| Compound | Space group | Case | Theory | Superconducting transition temperature from isotropic Eliashberg theory [K] | measured |
|---|---|---|---|---|---|
| RhGe | Pnma | spin-orbit: if heavy | isotropic Eliashberg theory in r2SCAN | 2.1 | superconducting temperature 0.96 K |
| Mg₃B₅C | R32 | - | isotropic Eliashberg theory in r2SCAN | 0.0 | - |